First-principles data

| compound | symmetry | case | functional | volume [Å³/atom] | expt. |
|---|---|---|---|---|---|
| half-Heusler ZrNiGe | - | - | vdW-DF2 | 18.3 | - |
| gamma-CuI | F-43m | - | DFT (PBE) | 28.5 | volume 29.08 Å³/atom (diffraction) |
| hexagonal close-packed yttrium | - | - | DFT-LDA | 30.1 | volume 33.01 Å³/atom (diffraction) |
| rhombohedral aluminum carbide | - | +1% biaxial strain parallel to (0001) | PET-MAD-S 1.6 (machine-learned potential) | 11.7 | unstrained Al4C3 (R-3m): volume 11.42 Å³/atom (diffraction) |
| body-centered cubic barium | - | under 1.5 GPa pressure | revPBE | 58.0 | Ba (Im-3m) at ambient pressure: volume 63.44 Å³/atom (300 K, diffraction) |
| rock salt scandium arsenide | Fm$\bar{3}$m, no. 225 | +1% biaxial strain parallel to (001) | r2SCAN meta-GGA | 20.9 | unstrained ScAs (Fm-3m): volume 20.39 Å³/atom (diffraction) |
| wurtzite BP | P63mc | - | GFN1-xTB (tight binding) | 12.0 | BP (F-43m): volume 11.68 Å³/atom (diffraction) |
| rock salt magnesium sulfide | Fm$\bar{3}$m, no. 225 | under 5 GPa pressure | revTPSS | 16.7 | MgS (Fm-3m) at ambient pressure: volume 17.61 Å³/atom (diffraction) |